Computed values

compound, symmetry, functional, f-ion oxidation state (Hubbard-I), energy cost of promoting an electron from the occupied bands into the f states within Hubbard-I [eV]
U3Sb4, I-43d, "the Hubbard-I limit (on PBEsol, with multiplets scaled as the lanthanides' are)", 4, 0.1
NaTe2Tm, "R-3m, no. 166", "the Hubbard-I limit (on PBEsol, with multiplets scaled to measurement)", 3, 2.2